Simulation summary

| Crystal | Symmetry | System | Method | Remark | Top optical phonon [cm-1] | experiment |
|---|---|---|---|---|---|---|
| Ga2Al3P2Sb3 | R3m | at 6 GPa | PET-OMAD-S (machine-learned potential) | without LO-TO splitting | 418 | - |
| Mg2Zn2S3Te | #38 | - | PBEsol | without LO-TO splitting | 382 | - |
| Pt2Co5NiGe4 | #42 | - | SevenNet-0 (machine-learned potential) | without LO-TO splitting | 328 | - |
| infinite-layer CaCuO2 | - | uniaxial strain ε = -1.5% along [110] | LDA | without LO-TO splitting | 654 | CaCuO2 (infinite-layer, P4/mmm): highest zone-centre phonon = 573 cm⁻¹ (film, 300 K, infrared reflectivity) |
| SrNi3Si2 | #191 | - | SevenNet-0 (machine-learned potential) | without LO-TO splitting | 351 | - |
| Cu2VTeS3 | Cm | -0.75% biaxial strain in the (001) plane | rVV10 | without LO-TO splitting | 448 | - |
| Be3Mg3S5Te | #156 | - | PBEsol | without LO-TO splitting | 624 | - |
| τ-MnAl | P4/mmm | -0.5% uniaxial strain along [100] | PBEsol | without LO-TO splitting | 344 | - |